## HfTi$_{3}$CN$_{3}$ in No. 38, in the HfZr$_{3}$CN$_{3}$ lattice
rVV10 results
density of states within about 0.2 eV of the Fermi level: 0.451 states/eV per atom

## PbFCl-type BaFI
DFT-PBEsol results
mean electron effective mass: 0.46 m_e

## TiSn2S3Se3 in P3m1
DFT (LDA) results
remark: doubtful: it includes the strain energy of another functional's geometry
formation energy: -0.76 eV/atom

## RuIrCu6Al8 in Cmmm, +1% uniaxial strain along [100]
DFT-PBE results
density of states within about 0.4 eV of the Fermi level: 0.304 states/eV per atom
energy relative to the unstrained cell: 0.441 meV/atom
uniaxial stress, positive in tension: 0.834 GPa

## Li$_{2}$Ca in No. 227
MACE-MPA-0 (machine-learned potential) results
longitudinal speed of sound in a polycrystal: 4.492 km/s
transverse speed of sound in a polycrystal: 2.530 km/s
elastic Debye temperature: 275.1 K

## Cs$_{2}$HF in No. 166, uniaxial strain ∥ [0001]: +1.2%
DFT (LDA) results
remark: doubtful
lowest optical phonon at the zone centre (negative if imaginary): 46.58 cm⁻¹

## TaW2 in Fmmm, +2% uniaxial strain along [100]
DFT-PBEsol results
longest distance from Ta to its first shell of neighbours: 2.790 Å
mean transverse strain: -0.575 %

## Y$_{4}$CdAs$_{4}$S in No. 160, uniaxial strain ∥ [0001]: +1%
DFT-PBE results
hole mass (harmonic mean over directions): 1.757 m_e
energy relative to the unstrained cell: 0.365 meV/atom
uniaxial stress, positive in tension: 0.383 GPa

## ScAgC2 in P4/nmm
DFT (LDA) results
volume: 12.1 Å³/atom

## Zn2GeHfO6 in R3
PBE0 results
theoretical band gap: 5.37 eV

## CrSBr, freestanding sheet, +2.4% in-plane uniaxial strain perpendicular to the shortest lattice vector, other dimensions fixed
WC results
net magnetic moment: 1.00 μB/atom

## hcp Rh, under 4.5 GPa
DFT (LDA) results
density of states within about 0.2 eV of the Fermi level: 1.639 states/eV per atom
mean Fermi velocity: 3.857 10⁵ m/s

## ordered In$_{0.5}$Al$_{0.5}$Bi in No. 115, +1.6% equibiaxial strain in (001)
rSCAN results
volume: 36.1 Å³/atom

## HfSnO$_{4}$ in No. 65
GW (G0W0 from PBE) results
theoretical band gap: 3.92 eV

## Mg$_{2}$ZnO$_{3}$ in No. 164, -0.5% equibiaxial strain in (11$\bar{2}$0)
DFT-PBEsol results
volume: 9.4 Å³/atom

## ordered Ta$_{0.25}$Nb$_{0.75}$O$_{2}$ in No. 65, uniaxial strain ∥ [001]: +1%
DFT-PBEsol results
lattice constant a: 6.935 Å
lattice constant b: 6.945 Å
lattice constant c: 5.831 Å
density: 6.950 g/cm³
mean distance to the nearest neighbour: 2.012 Å
shortest distance from Nb to its first shell of neighbours: 2.003 Å

## HfVMo$_{2}$N$_{4}$ in No. 25
WC results
remark: doubtful: it includes the strain energy of another functional's geometry
formation energy: -0.99 eV/atom

## PdCo$_{2}$Si$_{6}$ in No. 164
DFT-PBEsol results
formation energy: -0.49 eV/atom

## rock-salt TaC in Fm-3m
CHGNet 0.3.0 (machine-learned potential) results
shear modulus (Hill average): 55.42 GPa
Young's modulus (Hill average): 155.6 GPa
elastic constant C11: 356.3 GPa
elastic constant C12: 224.6 GPa
elastic constant C44: 49.39 GPa
Poisson's ratio (Hill average): 0.404
experiment: shear modulus = 220 GPa (B1, 300 K), Young's modulus = 538 GPa (polycrystal, 298 K, C/Ta 0.994, adjusted to zero porosity), C11 = 550 GPa (B1, single crystal, neutron data), C12 = 150 GPa (B1, single crystal, neutron data), C44 = 190 GPa (B1, single crystal, neutron data), Poisson's ratio = 0.24 (experiment of Brown et al. 1966)

## Ta$_{3}$FeAl$_{2}$B in No. 227
DFT-PBE results
formation energy: -0.49 eV/atom

## ordered Mg$_{0.25}$Cd$_{0.75}$S in No. 38, uniaxial [001] strain of -4.5%, laterally clamped
DFT-PBE results
mean distance to the nearest neighbour: 2.477 Å
shortest distance from Mg to its first shell of neighbours: 2.438 Å
longest distance from Mg to its first shell of neighbours: 2.449 Å

## PtSTe in No. 187
MACE-MPA-0 (machine-learned potential) results
remark: doubtful: it includes the strain energy of another functional's geometry
formation energy: 0.06 eV/atom

## NaLi$_{2}$Te$_{3}$ in No. 189
DFT-PBEsol results
theoretical band gap: 0.00 eV

## ordered Cd$_{0.25}$Mg$_{0.75}$O in No. 156
DFT (LDA) results
theoretical band gap: 1.12 eV